r2SCAN predicts that Al$_{2}$In$_{4}$PSb$_{5}$ (space group #156) (using the Ga$_{4}$Al$_{2}$PSb$_{5}$ cell parameters) has a computed bandgap of 0.00 eV.
HSE06 predicts that Cu$_{8}$Ag (space group #139) (+2.4% biaxial strain parallel to (001), zero out-of-plane strain) has a computed bandgap of 0.00 eV.
vdW-DF3-opt1 predicts that AlLi$_{2}$H$_{5}$ (space group #123) has a computed bandgap of 1.36 eV.
B3PW91 gives Ag2PbGeCl6 (space group R3) a computed bandgap of 4.61 eV.
r2SCAN+SOC predicts that In$_{2}$Cu$_{3}$ (space group #164) has a computed bandgap of 0.00 eV.
HSE06 predicts that Ga$_{2}$AuAgBa (space group #44) has a computed bandgap of 0.00 eV.
r2SCAN predicts that AuScBa$_{2}$O$_{6}$ (space group #225) (using the Ba$_{2}$YAuO$_{6}$ cell parameters) has a computed bandgap of 1.48 eV.
LMBJ gives In$_{2}$Ba$_{2}$O$_{5}$ (space group #14) a computed bandgap of 4.26 eV. Experimentally, In2Ba2O5 (Ima2) has an optical gap of 2.94 eV (at an unstated temperature, by diffuse reflectance spectroscopy, on a polycrystal).